First-principles data

Task: estimate the GW (G₀W₀@HSE06) result for Zn₅MgS₄Se₂ (#156) (P = 1 GPa).
Answer: calculated E_g^dir 3.325 eV

In the lab, SiO2 (P42/mnm) shows an optical gap of 8.75 eV (single crystal, 290 K, optical absorption threshold).
Q: What does DFT (r2SCAN) give for silicon dioxide (SiO₂) (#141)?
A: The calculated E_g^dir is 7.980 eV.

Task: estimate the hybrid DFT (HSE06) result for Mg2Cd2S3Se (R3m) (on the lattice of Mg2Zn2S3Se).
Answer: calculated E_g^dir 3.085 eV and optical transition energy (median) 7.812 eV

Task: estimate the hybrid DFT (HSE06) result for Ga2NP (Pmn21).
Answer: calculated E_g^dir 0.406 eV

When ZrO2 (tetragonal, P42/nmc) is measured, the smallest direct gap is 5.87 eV (film, nanostructure, 5 nm layers in Al2O3 nanolaminate, Al2O3 absorption subtracted, optical transmission and reflection).
Q: What does TASK give for tetragonal zirconium oxide (sheared by +0.75% between the [100] and [001] axes)?
A: The calculated E_g^dir is 5.353 eV.

Measurements on unstrained Cu2SiS3 (Cc) find a band gap of 2.56 eV (powder).
Task: estimate the hybrid DFT (HSE06) result for monoclinic Cu2SiS3 (Cc) (+1.8% shear strain between [100] and [010]).
Answer: calculated E_g^dir 2.514 eV, hole effective mass m_h* harmonically averaged over directions 0.762 m0, strain energy 0.690 meV atom⁻¹ and shear stress 0.694 GPa

Task: estimate the hybrid DFT (HSE06) result for SnGeSeTe (#160) (+3% [0001] uniaxial strain, lateral dimensions fixed).
Answer: calculated E_g^dir 0.681 eV

Q: What does evGW0@r2SCAN give for LiIn5S4Se4 (P-42m)?
A: The calculated E_g^dir is 2.394 eV.

In experiments on In2S3 (β, I41/amd), the smallest direct gap is 2.03 eV (300 K, optical).
Task: estimate the Hartree-Fock result for indium sulphide (In₂S₃) (#8).
Answer: calculated E_g^dir 8.251 eV

Q: What does GW (G₀W₀@HSE06) give for SnAl₂Se (#122) (P = 4 GPa)?
A: The calculated E_g^dir is 1.988 eV.

Task: estimate the mBJ result for AgNCO (#160) (in the NaNCO lattice).
Answer: calculated E_g^dir 3.705 eV

Q: What does SCAN0 give for Pb2STe (Pmc21)?
A: The calculated E_g^dir is 2.488 eV.

Q: What does SCAN+rVV10 give for In₇P₅As₂ (#119)?
A: The calculated E_g^dir is 0.569 eV.

Q: What does HSE06+D3 give for AuCl3 (P21/c)?
A: The calculated E_g^dir is 2.707 eV.

Q: What does DD-PBE0 give for Be₂SrNa₂F₈ (#166) (sheared by +2.4% between the [112̄0] and [11̄00] axes)?
A: The calculated E_g^dir is 13.18 eV.

Task: estimate the hybrid DFT (HSE06) result for MgSr₂BaSb₂O (#107).
Answer: calculated E_g^dir 1.401 eV

Q: What does evGW@r2SCAN give for KrF₃ (#14)?
A: The calculated E_g^dir is 8.155 eV.

Q: What does HSE06+D3 give for C₆H₄F₈N₂O₆ (#2) (under biaxial strain of +1.6% in the (100) plane)?
A: The calculated E_g^dir is 6.411 eV, the strain energy is -0.280 meV atom⁻¹ and the mean in-plane stress (negative in compression) is 0.384 GPa.

As measured, SnSe (orthorhombic (GeS-type, Pnma)) has a smallest direct gap of 1.07 eV (single crystal, 20 K, photoreflectance).
Q: What does HSE06@PBE give for β-tin(II) selenide?
A: The calculated E_g^dir is 0.676 eV.

Task: estimate the DFT (r2SCAN) result for calcium acetylide-II (in the EuC₂ lattice).
Answer: calculated E_g^dir 3.013 eV

Task: estimate the revM06 result for C2H5NO2 (P1) (at 4 GPa).
Answer: calculated E_g^dir 9.057 eV

Q: What does HSEsol give for lithium ytterbium oxide (LiYbO₂) (#166) (remark: 4f levels left out)?
A: The calculated E_g^dir is 6.869 eV and the hole effective mass m_h* harmonically averaged over directions is 1.547 m0.

Q: What does DFT (PBEsol) give for TiCaP₂O₈ (#12)?
A: The calculated E_g^dir is 2.378 eV.

Task: estimate the hybrid DFT (HSE06) result for Hg2PbTe3 (Cmc21).
Answer: calculated E_g^dir 1.717 eV

Q: What does hybrid DFT (HSE06) give for Al₄In₃As₆Sb (#44)?
A: The calculated E_g^dir is 1.109 eV.

Q: What does hybrid DFT (HSE06) give for Pb2OSe (P4/nmm)?
A: The calculated E_g^dir is 2.014 eV.

Task: estimate the DSH result for arsenic monosulfide (AsS) (#15).
Answer: calculated E_g^dir 3.212 eV

Q: What does DFT (r2SCAN) give for SnSc₂MgO₆ (#146)?
A: The calculated E_g^dir is 4.521 eV.

Q: What does mBJ give for CH4N2Se (Pnma) (on the lattice of CH4N2S)?
A: The calculated E_g^dir is 4.075 eV.

Task: estimate the M05-2X result for C₆H₆N₂O₂Se (#2).
Answer: calculated E_g^dir 6.210 eV

Experimentally, unstrained PbO (P4/nmm) has a smallest direct gap of 2.84 eV (300 K, optical absorption).
Task: estimate the PBE0-1/3 result for alpha-PbO (P4/nmm) (-1% uniaxial strain along [110]).
Answer: calculated E_g^dir 4.439 eV

Q: What does DD-RSH-CAM give for Li8SnGeO8 (Amm2)?
A: The calculated E_g^dir is 7.129 eV and the optical transition energy (median) is 13.99 eV.